Computed values

Q: What does MACE-MPA-0 (machine-learned potential) give for FeCoCuPb [F-43m] (remark: without LO-TO splitting)?
A: The ω<sub>max</sub>(Γ) is 166 cm⁻¹.

Q: What does SevenNet-l3i5 (machine-learned potential) give for MgCdZnO3 [Cm]?
A: The lowest ω<sub>opt</sub>(Γ) (< 0 if imaginary) is 56.43 cm⁻¹.

Task: estimate the PET-MAD-S 1.6 (machine-learned potential) result for trigonal Na<sub>3</sub>AsP<sub>2</sub>H<sub>18</sub> [No. 164] (biaxial ε<sub>∥</sub> = +0.75%, (10-10) plane).
Answer: volume per atom 9.2 Å³ per atom

Q: What does DFT (PBE) give for rhombohedral Sn<sub>6</sub>Ge<sub>3</sub>Si [No. 160]?
A: The a is 4.433 angstrom, the cell length c is 54.76 angstrom, the crystal density is 5.122 g/cm³, the ⟨d<sub>NN</sub>⟩ is 2.683 angstrom, the shortest Sn–neighbor distance in the first coordination shell is 2.622 angstrom and the largest Sn–ligand distance in the first coordination shell is 2.872 angstrom.

Q: What does DFT (LDA) give for monoclinic W<sub>3</sub>MoSe<sub>4</sub>Te<sub>3</sub>S [No. 6] (applied [100]–[010] shear of +1.12%)?
A: The directionally averaged hole effective mass (harmonic mean) is 1.147 m_0.

Q: What does HSE06@PBE give for sodium bismuth fluoride [R-3m]?
A: The computed E<sub>g</sub> is 6.00 eV.

Q: What does DFT (LDA) give for rhombohedral Mn<sub>3</sub>FeSi<sub>4</sub> [No. 146]?
A: The N(E) within ~0.2 eV of E<sub>F</sub> is 0.757 states/eV per atom, the spin polarisation in the vicinity of the Fermi level is -41.26 % and the maximum site-projected spin moment is 0.908 Bohr magnetons.

Q: What does DFT (PBEsol) give for γ′-TiCo<sub>3</sub> (remark: doubtful)?
A: The magnetic moment is 0.63 μB/atom.

Q: What does DFT (PBE) give for chalcopyrite-type NaPN<sub>2</sub> (biaxial ε<sub>∥</sub> = -1.6%, (001) plane) (remark: doubtful)?
A: The directionally averaged hole effective mass (harmonic mean) is 1.855 m_0.

Task: estimate the DFT (r2SCAN) result for orthorhombic TaWRe [No. 38].
Answer: enthalpy of formation -0.19 eV per atom

Measurements on unstrained VB (Cmcm) find a volume of 9.43 Å³/atom (diffraction).
Task: estimate the DFT (LDA) result for cubic VB [No. 225] (uniaxial strain ε = -0.75% along [110]).
Answer: volume per atom 9.3 Å³ per atom

Q: What does DFT (PBEsol) give for tetragonal La<sub>6</sub>ZnInC<sub>2</sub> [No. 123]?
A: The N(E) within ~0.2 eV of E<sub>F</sub> is 1.008 states/eV per atom.

Q: What does PBE+D3 give for 2H-ZnS (biaxial ε<sub>∥</sub> = -3.6%, (11-20) plane)?
A: The total energy per atom referenced to zero strain is 19.82 meV per atom and the mean in-plane stress (negative in compression) is -4.418 GPa.

Q: What does PET-OMat-S (machine-learned potential) give for monoclinic Y<sub>2</sub>Sc<sub>3</sub>InSb<sub>6</sub> [No. 8]?
A: The lowest ω<sub>opt</sub>(Γ) (< 0 if imaginary) is 36.34 cm⁻¹.

Q: What does DFT (PBE) give for Nb<sub>2</sub>InC MAX phase?
A: The volume per atom is 16.0 Å³ per atom.

Measurements on Si0.5Ge0.5 (diamond-type random alloy, Fd-3m) find a highest zone-centre phonon of 490 cm⁻¹ (film, 300 K, Raman scattering).
Q: What does GFN1-xTB (tight binding) give for SiGe [R3m] (remark: without LO-TO splitting)?
A: The ω<sub>max</sub>(Γ) is 410 cm⁻¹.

Task: estimate the rSCAN result for willemite-II Si3N4 [I-43d] (remark: doubtful: it includes the strain energy of another functional's geometry).
Answer: structural energy difference relative to the P31c form 96.12 meV per atom

Task: estimate the DFT (PBE) result for MnAl2Te4 [Fmm2] (-0.8% biaxial strain in the (001) plane).
Answer: maximum site-projected spin moment 4.584 Bohr magnetons

Q: What does CHGNet 0.3.0+D3(BJ) (machine-learned potential) give for zinc-blende CdTe (biaxial ε<sub>∥</sub> = +2%, (111) plane)?
A: The total energy per atom referenced to zero strain is 0.045 meV per atom and the mean in-plane stress (negative in compression) is -0.032 GPa.

Task: estimate the HSE06+D3(BJ) result for beta-quartz GeO2 [P6222] (remark: doubtful: it includes the strain energy of another functional's geometry).
Answer: structural energy difference relative to the P3221 form 87.28 meV per atom

Task: estimate the MACE-MPA-0+D3(BJ) (machine-learned potential) result for tetragonal YSi<sub>2</sub>NbO<sub>8</sub> [No. 119] (remark: without LO-TO splitting).
Answer: ω<sub>max</sub>(Γ) 1014 cm⁻¹

Task: estimate the MACE-MPA-0 (machine-learned potential) result for rutile RuO<sub>2</sub> (+2.4% (001) biaxial strain, out-of-plane dimension fixed).
Answer: total energy per atom referenced to zero strain 17.33 meV per atom and mean in-plane stress (negative in compression) 10.19 GPa

Task: estimate the DFT (PBE) result for orthorhombic GaAlN<sub>2</sub> [No. 31].
Answer: m<sub>e</sub>* 0.25 m_0

Q: What does PBE+D3(BJ) give for rhombohedral TaTe<sub>2</sub> [No. 160]?
A: The ab-plane ρ × λ is 13.54 10⁻¹⁶ Ω m² and the ρλ product along [001] is 84.84 10⁻¹⁶ Ω m².

Q: What does DFT (PBEsol) give for CaCl2-type CaBr<sub>2</sub> (uniaxial strain ε = +0.5% along [010])?
A: The largest Ca–ligand distance in the first coordination shell is 2.892 angstrom and the ⟨ε<sub>⊥</sub>⟩ is -0.211 %.

Task: estimate the DFT (r2SCAN) result for a 2D form of TaPtS<sub>3</sub>Se (+2% in-plane biaxial strain).
Answer: WF 5.00 eV

Q: What does DFT (LDA) give for tetragonal CsCeO<sub>2</sub> [No. 123] (uniaxial strain ε = +2% along [001])?
A: The average band velocity magnitude at E<sub>F</sub> is 1.127 10⁵ m/s, the maximum site-projected spin moment is 0.197 Bohr magnetons, the total energy per atom referenced to zero strain is 0.828 meV per atom and the σ<sub>uniaxial</sub> (tensile > 0) is 0.803 GPa.

Q: What does DFT (PBE) give for Ba4PbTi5O15 [P4/mmm] (+2.25% biaxial strain in the (001) plane)?
A: The computed smallest direct gap is 1.847 eV.

Task: estimate the MS2 result for hexagonal TaP [No. 187].
Answer: volume per atom 15.7 Å³ per atom

Task: estimate the DFT (LDA) result for cubic RbHgF<sub>3</sub> [No. 221] (biaxial ε<sub>∥</sub> = +3%, (001) plane).
Answer: computed smallest direct gap 2.137 eV

Q: What does hybrid DFT (HSE06) give for a 2D form of LiBr?
A: The valence band maximum below the vacuum level is 8.18 eV.

Q: What does DFT (LDA) give for monoclinic NaLiY<sub>2</sub>S<sub>4</sub> [No. 8] (remark: doubtful: it includes the strain energy of another functional's geometry)?
A: The enthalpy of formation is -1.96 eV per atom.